Compound; Space group; Case; Method; Remark; Result; experimental value
hexagonal Ta4Cr3; P6/mmm, hexagonal; +1.2% uniaxial strain along [0001]; hybrid DFT (HSE06); -; "density of states within about 0.2 eV of the Fermi energy 0.545 states/eV per atom; E_strain 2.243 meV atom⁻¹; stress along the uniaxial loading direction (positive for tension) 3.639 GPa"; -
trigonal Ga3PSb2; P3m1, trigonal; at 2 GPa; DFT (r2SCAN); -; "a-axis length 4.139 Å; length of lattice vector c 10.16 Å; theoretical density 5.330 g/cc; average nearest-neighbor distance ⟨dNN⟩ 2.481 Å; shortest center-to-vertex distance in the Ga coordination polyhedron 2.342 Å; maximum distance from Ga to its first-shell neighbors 2.629 Å"; -
cubic LaPt3B; Pm-3m, cubic; -; hybrid DFT (HSE06); -; formation energy from the elements -0.79 eV per atom; -
rhombohedral BaTiP2; R-3m, rhombohedral; -; r2SCAN+SOC; -; mean atomic volume 22.8 Å³ per atom; -
CdMgSSe; R3m; -1.5% biaxial strain in the (0001) plane; MS-PBEl; -; "E_strain 3.874 meV atom⁻¹; average in-plane normal stress (+ tensile, − compressive) -1.427 GPa"; -
thortveitite (Sc2Si2O7); -; -2.4% biaxial strain in the (001) plane; DFT-PBEsol; -; mean atomic volume 11.2 Å³ per atom; unstrained Sc2Si2O7 (C2/m): volume 11.47 Å³/atom (diffraction)
tetragonal BaPdSi3; I4mm, tetragonal; -; HISS+SOC; -; theoretical energy gap 0.00 eV; -
Cd7Se5Te2; R-3m; -; DFT (r2SCAN); -; density of states within about 0.4 eV of the Fermi energy 0.172 states/eV per atom; -
monoclinic CsNa2SbSeS3; Cm, monoclinic; -; DFT (r2SCAN); without LO-TO splitting; highest Γ-point phonon frequency 373 1/cm; -
In4BiSb3S12; Pm; -; DFT-PBEsol; -; "hole effective mass mh* harmonically averaged over directions 0.692 m_e; G_VRH 17.49 GPa; modulus of elasticity (Hill average) 45.24 GPa; maximum zone-centre phonon frequency ω_max of the modelled cell 311.4 1/cm; ΔH_mix relative to InSbS3 (Pnma) and InBiS3 (Pnma) 1.050 meV atom⁻¹; ν_VRH 0.293"; -
HfTiAl2; P4/mmm; -; PET-MAD-S 1.6 (machine-learned potential); without LO-TO splitting; highest Γ-point phonon frequency 313 1/cm; -
stannite-type CuMn2InSe4; -; -2.25% biaxial strain in the (001) plane; r2SCAN+rVV10; -; mean atomic volume 23.9 Å³ per atom; -
hexagonal Ni2GeSb; P-6m2, hexagonal; -; PET-OMat-S (machine-learned potential); -; "C44 63.75 GPa; ν_VRH 0.343; isotropic aggregate VP 4.701 km/s; polycrystalline transverse sound velocity 2.296 km/s; Debye temperature from elastic wave velocities 305.9 K"; -
PbZnTe2; P3m1; -; DFT (LDA); -; lowest optical phonon frequency at Γ (imaginary shown as negative) 17.06 1/cm; -
tetragonal Zr2PdAu3; P4mm, tetragonal; -; hybrid DFT (HSE06); -; K0 164 GPa; -
SrLaPt2P2; P-3m1; -; hybrid DFT (HSE06); -; mean atomic volume 21.5 Å³ per atom; -
trigonal SnGe3Si8; P3m1, trigonal; -; DFT (r2SCAN); without LO-TO splitting; highest Γ-point phonon frequency 485 1/cm; -
V2Te; P4/nmm; -; r2SCAN+rVV10; -; density of states within about 0.4 eV of the Fermi energy 0.770 states/eV per atom; -
hexagonal TiPdAl; P63/mmc, hexagonal; -; DFT (r2SCAN); -; mean atomic volume 15.2 Å³ per atom; -
tetragonal Ca2HFCl2; P-4m2, tetragonal; -; SevenNet-l3i5+D3(BJ) (machine-learned potential); -; formation energy from the elements -2.48 eV per atom; -
trigonal Li6OTe2; P-3m1, trigonal; -; SevenNet-l3i5 (machine-learned potential); -; "C44 15.84 GPa; ν_VRH 0.308; isotropic aggregate VP 3.980 km/s; polycrystalline transverse sound velocity 2.097 km/s; Debye temperature from elastic wave velocities 270.6 K"; -
MgCdHgZnS4; Pm; -; DFT (r2SCAN); -; theoretical energy gap 1.65 eV; -
monoclinic La2Pd4Pt3AuAg2; Pm, monoclinic; -; PET-MAD-S 1.6 (machine-learned potential); -; formation energy from the elements -0.67 eV per atom; -
rhombohedral TiSi3C4; R3m, rhombohedral; at 16 GPa; RS-DDH; -; theoretical energy gap 1.87 eV; -
Ba3CaS4; Cmmm; -; DFT (LDA); doubtful; average electron effective mass 0.41 m_e; -
Rh2O3(II)-type Ga2O3; -; +1% biaxial strain in the (100) plane; DFT (r2SCAN); -; "E_strain 1.988 meV atom⁻¹; average in-plane normal stress (+ tensile, − compressive) 3.358 GPa"; -
trigonal Cr2MoRh9; P-3m1, trigonal; -; DFT (r2SCAN); without LO-TO splitting; highest Γ-point phonon frequency 253 1/cm; -
hexagonal Ba2NiCuAs2; P-6m2, hexagonal; on the lattice of Ba2NiAuAs2; r2SCAN+rVV10; -; "density of states within about 0.2 eV of the Fermi energy 0.502 states/eV per atom; degree of spin polarisation around EF -43.08 %; maximum spin magnetic moment on a single atom 0.271 μB"; -
tetragonal PTe; I4/mmm, tetragonal; -; DFT-PBEsol; without LO-TO splitting; highest Γ-point phonon frequency 362 1/cm; -
tetragonal AuAgSn; P4/nmm, tetragonal; -; DFT-PBEsol; -; bulk resistivity at room temperature 10.4 μΩ·cm; -
trigonal Ca2MgH6; P-3m1, trigonal; -; PET-OMAD-S (machine-learned potential); -; K0 51 GPa; -
monoclinic CoInSi; P21/m, monoclinic; +3% biaxial strain in the (010) plane; PET-OMat-S (machine-learned potential); without LO-TO splitting; highest Γ-point phonon frequency 388 1/cm; -